Simulation summary

## ilmenite-type NaNbO3 (#148)
SOGGA11 results
average volume per atom: 14 A^3/atom
expt.: volume 12.83 Å³/atom (diffraction)

## monoclinic HfRuTi2N2 (#6)
DFT (r2SCAN) results
formation energy from the elements: -1.1 eV per atom

## lithium niobate-type MgTiO3
N12 results
minimum optical phonon frequency ω_min at the Γ point (imaginary modes negative): 246.8 cm^-1
average high-frequency dielectric constant: 4.999
polarization-averaged long-wavelength refractive index: 2.236
birefringence (ne − no): -0.134
expt.: MgTiO3 (geikielite (hexagonal), R-3): refractive index 2.19 (mean index)

## cubic NiAu3Al8 (#221)
DFT (PBEsol) results
minimum optical phonon frequency ω_min at the Γ point (imaginary modes negative): 93.82 cm^-1

## orthorhombic TiNb2 (#65)
MS1 results
DOS near EF (about ±0.2 eV): 1.571 states/eV per atom

## rhombohedral LaFe2Al (#166)
hybrid DFT (HSE06) results
remark: doubtful
average volume per atom: 21 A^3/atom

## orthorhombic InGaAl3P5 (#44)
DFT (r2SCAN) results
remark: without LO-TO splitting
maximum zone-center phonon frequency (no LO-TO splitting): 470 cm^-1

## tetragonal Sr4GeS5 (#79), at 2 GPa
hybrid DFT (HSE06) results
average volume per atom: 26 A^3/atom

## cubic W2MoCr (#225), keeping the V2MoCr lattice
LAK results
DOS near EF (about ±0.2 eV): 0.338 states/eV per atom
average electron speed at the Fermi level: 5.443 10⁵ m/s
spin polarisation of the electronic states near the Fermi level: -9.91 %
largest atomic spin magnetic moment: 0.666 Bohr magnetons

## tetragonal Rb4SSe (#123), -1% (001) biaxial strain
WC results
minimum optical phonon frequency ω_min at the Γ point (imaginary modes negative): 48.65 cm^-1

## NbOBr2I (C2/m)
DFT (PBEsol) results
remark: doubtful: it includes the strain energy of another functional's geometry
formation energy from the elements: -1.5 eV per atom

## tetragonal LaPdGe2Si (#107), -1% (100) biaxial strain
DFT (PBEsol) results
average volume per atom: 19 A^3/atom

## AlB2-type ScB2 (#191), +1.6% (0001) biaxial strain
DFT (LDA) results
minimum optical phonon frequency ω_min at the Γ point (imaginary modes negative): 422.4 cm^-1

## orthorhombic GaAl2P3 (#44), -1% uniaxial deformation along [100]
hybrid DFT (HSE06) results
computed bandgap energy: 2.2 eV

## monoclinic Al2S2ClBr (#8), +2.4% (010) biaxial strain
HSE06+D3 results
average volume per atom: 28 A^3/atom

## monoclinic HfZr5Ga3N3 (#8)
GAM results
formation energy from the elements: -0.8 eV per atom

## orthorhombic LaAu2Si2 (#69)
hybrid DFT (HSE06) results
DOS near EF (about ±0.4 eV): 0.208 states/eV per atom
max. Γ phonon freq. (computed cell): 418.1 cm^-1

## tetragonal Li2BaHfO4 (#121)
MACE-MPA-0 (machine-learned potential) results
minimum optical phonon frequency ω_min at the Γ point (imaginary modes negative): 120.0 cm^-1

## Ir3Rh (Pm-3m)
PBEsol+SOC results
DOS near EF (about ±0.2 eV): 1.026 states/eV per atom

## Li2InGaSe4 (I-4)
B3LYP results
computed bandgap energy: 3.0 eV

## 2H-WSe2, +1.5% (0001) biaxial strain
r2SCANh results
computed bandgap energy: 1.5 eV
expt.: unstrained WSe2 (P63/mmc): band gap 1.22 eV (indirect)

## tetragonal TaPd2Ni (#123)
hybrid DFT (HSE06) results
remark: without LO-TO splitting
maximum zone-center phonon frequency (no LO-TO splitting): 224 cm^-1

## tetragonal Pd3AgCu2 (#123)
DFT (PBEsol) results
DOS near EF (about ±0.2 eV): 0.944 states/eV per atom
Voigt–Reuss–Hill shear modulus: 41.28 GPa
E_Hill: 114.7 GPa
elastic stiffness c11: 196.0 GPa
elastic stiffness c12: 150.2 GPa
elastic stiffness c13: 168.9 GPa

## RuRh4Al5 (P4/mmm)
DFT (PBEsol) results
DOS near EF (about ±0.2 eV): 0.234 states/eV per atom
Voigt–Reuss–Hill shear modulus: 119.9 GPa
E_Hill: 303.0 GPa
elastic stiffness c11: 366.3 GPa
elastic stiffness c12: 140.8 GPa
elastic stiffness c13: 133.3 GPa

## tetragonal Sc2Zr2Cd (#139)
DFT (r2SCAN) results
computed bandgap energy: 0.0 eV

## K3HF2 (Immm)
DFT (r2SCAN) results
εs: 6

## rhombohedral InAl4P5 (#160), +1% (0001) biaxial strain
M05-2X results
computed minimum direct energy gap: 4.919 eV

## trigonal Cs2SrMnBr6 (#164)
DFT (r2SCAN) results
largest atomic spin magnetic moment: 4.620 Bohr magnetons

## rhombohedral BaCuZnAl (#160)
hybrid DFT (HSE06) results
DOS near EF (about ±0.2 eV): 0.428 states/eV per atom
average electron speed at the Fermi level: 5.702 10⁵ m/s

## orthorhombic SbGaO3 (#54)
r2SCAN+D3(BJ)-ATM results
directionally averaged hole effective mass (harmonic mean): 1.009 m₀

## chalcopyrite MgSiAs2 (#122), -3% (110) biaxial strain
hybrid DFT (HSE06) results
computed bandgap energy: 1.6 eV
expt.: unstrained MgSiAs2 (I-42d): optical gap 1.83 eV (at an unstated temperature)

## orthorhombic TaPt2 (#63)
DFT (r2SCAN) results
average volume per atom: 16 A^3/atom
expt.: volume 15.90 Å³/atom (diffraction)